With optB88-vdW, we obtain for Ti2InTe4 (space group P2/m) (same cell size and shape as Zr2InTe4) an average DOS within approximately ±0.2 eV of the Fermi level of 0.927 states/eV per atom.
Calculations on Mg2Ge2S3Se (space group C2/m) (on the lattice of Mg2Mn2S3Se) with DFT-PBEsol yield an avg. NN distance r_NN of 2.574 Å and a mean Ge-site bond distance (CN = 6) of 2.638 Å.
Calculations on ScInAl2N4 (space group Cmmm) (pressurized to 6 GPa) with DFT-r2SCAN yield an atomic volume of 10.1 Å³/atom.
With MACE-MPA-0 (machine-learned potential), we obtain for Ba2Sc2O5 (space group P4/mmm) a polycrystalline shear modulus in the Voigt-Reuss-Hill approximation of 43.75 GPa, an E_Hill of 115.4 GPa, a C11 of 154.9 GPa, a C12 of 128.5 GPa, a C13 of 59.97 GPa and a C33 of 160.1 GPa.
With SG4, we obtain for TaSiNi12Ga2 (space group I4/mmm) an average DOS within approximately ±0.4 eV of the Fermi level of 0.764 states/eV per atom.
Calculations on V2Pt2S6TeSe (space group P1) (ferromagnetic (001) sheets with alternating magnetization) with rVV10 yield an atomic volume of 20.3 Å³/atom.
Calculations on MnPd4Pt (space group C2/m) (+3% biaxial (001) strain at constant perpendicular cell length) with CHGNet 0.3.0 (machine-learned potential) yield an energy difference ΔE with respect to the unstrained lattice of 25.09 meV/atom and an average in-plane normal stress (+ tensile, − compressive) of 8.326 GPa.
Calculations on GaAlSe3 (space group Cmc21) with r²SCAN+D3(BJ) yield a directional harmonic mean hole mass ⟨1/m_h*⟩⁻¹ of 0.617 m0.
With PET-OMAD-S (machine-learned potential), we obtain for BeHgZn3Te5 (space group Imm2) a lowest zone-center optical phonon frequency (negative if imaginary) of 21.65 cm⁻¹.
Calculations on RhNiSi3Ge (space group P21/m) with DFT-HSE06 (remark: doubtful: it includes the strain energy of another functional's geometry) yield an energy difference ΔE with respect to the Pm ordered configuration of 1.186 meV/atom.
With MACE-MPA-0 (machine-learned potential), we obtain for Co2AlGa2 (space group P-3m1) a polycrystalline shear modulus in the Voigt-Reuss-Hill approximation of 61.70 GPa, an E_Hill of 158.4 GPa, a C11 of 194.0 GPa, a C12 of 75.19 GPa, a C13 of 73.37 GPa and a C33 of 278.9 GPa.
With PET-OMat-S (machine-learned potential), we obtain for PdNiSn6 (space group P-1) a polycrystalline shear modulus in the Voigt-Reuss-Hill approximation of 9.63 GPa, an E_Hill of 27.47 GPa, a Poisson's ratio (Hill) of 0.426, a speed of sound (longitudinal, polycrystalline) of 3.180 km/s, a speed of sound (shear waves, polycrystal) of 1.138 km/s and a Θ_D (elastic) of 132.6 K.
With PET-OMat-S (machine-learned potential), we obtain for Sc6CuTeSe (space group P-62c) a polycrystalline shear modulus in the Voigt-Reuss-Hill approximation of 34.31 GPa, an E_Hill of 88.91 GPa, a maximum zone-centre vibrational frequency of the computational cell of 252.7 cm⁻¹, an energy difference ΔE with respect to the P-6 ordered configuration of 7.757 meV/atom, a Poisson's ratio (Hill) of 0.296 and a speed of sound (longitudinal, polycrystalline) of 5.007 km/s.
Calculations on Nb2CoAl3 (space group R-3m) with DFT-r2SCAN yield a C33 of 311.9 GPa, a C44 of 115.6 GPa, a Poisson's ratio (Hill) of 0.235, a speed of sound (longitudinal, polycrystalline) of 7.245 km/s, a speed of sound (shear waves, polycrystal) of 4.266 km/s and a Θ_D (elastic) of 574.3 K.
Calculations on Zr2VCr2N5 (space group R3m) with SevenNet-l3i5 (machine-learned potential) yield an enthalpy of formation of -0.99 eV atom⁻¹.
With MACE-MPA-0 (machine-learned potential), we obtain for K2AuCuSe2 (space group C2/m) (+1.5% biaxial (010) strain at constant perpendicular cell length) an energy difference ΔE with respect to the unstrained lattice of 2.173 meV/atom and an average in-plane normal stress (+ tensile, − compressive) of 0.682 GPa.
Calculations on In4SiO8 (space group C2/m) (same cell size and shape as Y4SiO8) with DFT-r2SCAN yield an electron effective mass of 0.24 m0.
With Stillinger-Weber (force field), we obtain for Hg2Zn3Se2STe2 (space group P1) (ordered Cm structure with 54% unlike-atom pairs) an E − E(Cm order, 46% unlike pairs) of 2.087 meV/atom.
With GLLB-SC, we obtain for GeSi7 (space group I-42m) a theoretical min. direct gap of 1.062 eV.
With GW (G0W0 from PBEsol), we obtain for CaPbTe2 (space group P4/mmm) a theoretical min. direct gap of 1.396 eV.
With PET-OMAD-S (machine-learned potential), we obtain for Cu2CdSnS3Se (space group Cm) (Cm order with 50% unlike pairs) a polycrystalline shear modulus in the Voigt-Reuss-Hill approximation of 17.94 GPa, an E_Hill of 49.17 GPa, a maximum zone-centre vibrational frequency of the computational cell of 327.4 cm⁻¹, an E − E(Cm order, 67% unlike pairs) of 68.93 meV/atom, a Poisson's ratio (Hill) of 0.370 and a speed of sound (longitudinal, polycrystalline) of 4.128 km/s.
Calculations on NiGe (space group C2/m) (+0.5% biaxial strain in the (001) plane) with DFT-r2SCAN yield a cell parameter a of 11.74 Å, a cell length b of 3.802 Å, a lattice parameter c of 4.878 Å, a volumetric mass density of 8.175 g cm⁻³, an avg. NN distance r_NN of 2.409 Å and a shortest center-to-vertex distance in the Ge coordination polyhedron of 2.381 Å.
Calculations on YIrAgAl5 (space group C2/m) with r²SCAN+D3(BJ) yield a theoretical band gap of 0.00 eV.
With PET-OMat-S (machine-learned potential), we obtain for La6WO12 (space group R-3) an atomic volume of 16.3 Å³/atom.
Calculations on SbGa3Se4Te2 (space group Cm) (uniaxial ε_[100] = +1.6%, ε_⊥ = 0) with DFT-PBEsol (remark: doubtful) yield a directional harmonic mean hole mass ⟨1/m_h*⟩⁻¹ of 0.612 m0.
Calculations on MnNi5Cu6 (space group Immm) with SevenNet-0 (machine-learned potential) yield an atomic volume of 11.5 Å³/atom.
Calculations on VClBr3 (space group Pmn21) (pressurized to 1 GPa) with rev-vdW-DF2 yield an atomic volume of 29.2 Å³/atom.
With GW (G0W0 from HSE06), we obtain for Pb2CdS2Se (space group Imm2) (+0.75% [001]/[100] shear strain) a theoretical min. direct gap of 1.798 eV.
Calculations on Cd6TeSe5 (space group P1) with DFT-PBEsol yield a cell parameter a of 4.278 Å, a cell length b of 7.344 Å, a lattice parameter c of 10.71 Å, a volumetric mass density of 6.432 g cm⁻³ and an avg. NN distance r_NN of 2.665 Å.
Experimentally, CaGe2O5 (P1) at ambient pressure has a volume of 11.28 Å³/atom (diffraction). With DFT-r2SCAN, we obtain for titanite-type CaGe2O5 (space group C2/c) (pressurized to 16 GPa) an atomic volume of 10.4 Å³/atom.
With HSE06+D3(BJ), we obtain for TiVS4 (space group P-3m1) a total magnetic moment per atom of 0.17 Bohr magnetons per atom.
Experimentally, Cu2MnSn (Fm-3m) has a saturation moment per atom of 1.02 μB. With DFT-HSE06, we obtain for Cu2MnSn (space group Fm-3m) (two-up, two-down spin sequence) a total magnetic moment per atom of 0.00 Bohr magnetons per atom.